First-principles data

formula & space group & method & volume per atom [Å^3/atom] & measured \\
\hline
HgTe (mercury(II) telluride) & P4_2/mnm & r2SCAN+rVV10 & 37 & HgTe (F-43m): volume 33.85 Å³/atom (diffraction) \\
AgScS2 & Fd-3m & DFT-r2SCAN & 19 & - \\
Ag2HgBr4 & Cmmm & r2SCAN+rVV10 & 27 & - \\
Y2AlTe2I5 & C2/m & r2SCAN0 & 42 & - \\